First-principles data

With hybrid DFT (HSE06), we obtain for lead metatantalate (PbTa2O6) (P-31m) a volume per atom of 14.6 Å3/atom.
With DFT (r2SCAN), we obtain for ThAgGeSb (P4/nmm) a volume per atom of 24.4 Å3/atom.
With DFT (r2SCAN), we obtain for zinc nickel iron oxide (ZnNiFe4O8) (R3m) a volume per atom of 10.5 Å3/atom.
Calculations on hexagonal FeInO3 (P63/mmc) with r2SCAN+rVV10 yield a volume per atom of 11.7 Å3/atom. Experiment gives it a volume of 11.67 Å³/atom (296 K, diffraction).
Calculations on sodium nickel palladium fluoride (Na2NiPdF6) (P2_1/c) with r2SCAN+U yield a volume per atom of 11.9 Å3/atom.
With r2SCAN+rVV10, we obtain for Li3TeI (P2_1/m) a volume per atom of 27.0 Å3/atom.
Calculations on iron(III) antimonate (FeSbO4) (I4_1/a) with r2SCAN+U yield a volume per atom of 11.1 Å3/atom.
Calculations on gold niobium iodide (AuNbI6) (Cc) with r2SCAN+rVV10 yield a volume per atom of 37.0 Å3/atom.
Calculations on Cs3NiO2(O2)2 (P-1) with r2SCAN+U yield a volume per atom of 22.9 Å3/atom.
Calculations on potassium fluorohafnate (K2HfF6) (Cmcm) with DFT (PBE) yield a volume per atom of 15.2 Å3/atom.
With DFT (r2SCAN), we obtain for half-Heusler VCoSn a volume per atom of 15.9 Å3/atom.
With DFT (PBE), we obtain for vanadium borate (VBO3) (P-1) a volume per atom of 8.1 Å3/atom. When VBO3 (R-3c) is measured, the volume is 8.64 Å³/atom (diffraction).
With DFT (PBE), we obtain for titanium sulfide (Ti9S10) (P-6m2) a volume per atom of 16.0 Å3/atom.
Calculations on intermetallic Cs3Tl2In (I4/mmm) with DFT (PBE) yield a volume per atom of 52.3 Å3/atom.
With DFT (PBE), we obtain for rhenium gallium germanide (ReGa2Ge) (P4_2nm) (ISPIN = 1) a volume per atom of 18.7 Å3/atom.
Calculations on barium osmium iridium phosphide (BaOs2Ir4P2) (P4/mmm) with DFT (r2SCAN) yield a volume per atom of 17.2 Å3/atom.
Calculations on sodium beryllium hydride (NaBeH3) (Pna2_1) with DFT (r2SCAN) yield a volume per atom of 10.1 Å3/atom.
Calculations on NaFeI2F2 (I4122) with r2SCAN+U yield a volume per atom of 24.6 Å3/atom.
Calculations on CeNb4Ru5 (P4/m) with DFT (r2SCAN) yield a volume per atom of 16.7 Å3/atom.
With r2SCAN+rVV10, we obtain for Ba3Au4Se4F2 (Fmmm) a volume per atom of 24.4 Å3/atom.
With r2SCAN+rVV10, we obtain for mercury aluminum telluride (HgAl2Te4) (C2/m) a volume per atom of 32.1 Å3/atom.
With DFT (r2SCAN), we obtain for CuAu(SeO3)2 (P2_1/c) a volume per atom of 13.3 Å3/atom.
With DFT (r2SCAN), we obtain for strontium zinc cobalt oxide (Sr3ZnCoO6) (R-3c) a volume per atom of 12.8 Å3/atom. Experiment gives it a volume of 13.04 Å³/atom (295 K, diffraction).
With r2SCAN+U, we obtain for MnThTa2O6 (Imm2) a volume per atom of 12.9 Å3/atom.